Simulation summary

compound; symmetry; case; functional; remark; result; lab value
CdGa₂SnAs₄; I4̄; -; r2SCAN meta-GGA; -; ΔHf -0.3 eV/atom; -
TmCuMo2O8; C2/c; -; HSE06 hybrid DFT; 4f levels left out; computed bandgap energy 1.4 eV; -
GeAs; R3m; -; AFQMC on cohesion (against r2SCAN); -; auxiliary-field quantum Monte Carlo correction to the cohesive energy 0.10 eV/atom; -
Ag₃PS₄; Pmn2₁; -; DD-RSH-CAM with spin-orbit coupling; -; computed bandgap energy 2.7 eV; optical gap = 2.43 eV (at room temperature, by diffuse reflectance)
Ba₂PBr; R3̄m; -; derived from diffusion Monte Carlo on cohesion (with LDA's fixed nodes) and from the RPA on formation and cohesion (on r2SCAN's orbitals); -; amount by which the random phase approximation underestimates the cohesive energy 0.14 eV/atom; -
TiTaO₄; I4₁md; start: HSE06; spin-polarised G0W0 from HSE06 (with PBEsol+U's spin-orbit coupling added); -; "Eg (HSE06+G0W0+SOC) 2.35 eV; CBM spin splitting (G0W0+SOC, HSE06 starting point) 0.00 eV; E(lowest empty d) − E_CBM (G₀W₀/HSE06 + SOC) 0.00 eV"; -
CaIr₃Si₂; Imma; (011) surface plane; r2SCAN meta-GGA; -; work function Φ 3.2 eV; -
Mn₂Co₃Al; P3̄m1; double counting: fixed, bands: r2scan, kelvin: 600; r2SCAN+DMFT at 600 K with a fixed double counting; -; "minimum of the magnetic-ion character at the VBM and at the CBM (DMFT, 0 if gapless or if the gap is set by a wide band) 0.00 %; mean long-time local moment on manganese in dynamical mean-field theory 3.16 μ_B"; -
Ca₂VO₃; P3̄m1; (101̄2) surface plane; r2SCAN meta-GGA; -; γ_surf 0.9 J/m2; -
Sr2ScGaO5; Ima2; -; the RPA on formation and cohesion (on r2SCAN's orbitals); -; "RPA cohesive energy 5.57 eV/atom; compound formation energy from RPA total energies -3.13 eV/atom"; -
Hf₂MnB₂; P4/mbm; -; r2SCAN meta-GGA; -; "crystal density 11.71 g/cm^3; energy above the lowest-energy combination of other phases 59 meV per atom; energy of cohesion 6.33 eV/atom; D(EF) 0.28 per eV per atom"; -
POBr₃; Pnma; (110) surface plane; r2SCAN+rVV10; -; γ_surf 0.1 J/m2; -
ThNi₂In₂; C2/m; -; r2SCAN meta-GGA; -; ΔHf -0.4 eV/atom; -
MnAlB; Cmcm; -; r2SCAN meta-GGA; -; computed bandgap energy 0.0 eV; -
SrMn2F6; Pbcn; -; r2SCAN+U; -; net spin moment 0.0 Bohr magnetons per atom; -
Rh₅AuGa₄; P4/mmm; -; r2SCAN meta-GGA; -; "modulus of rigidity 80 GPa; Young's modulus E 213 GPa"; -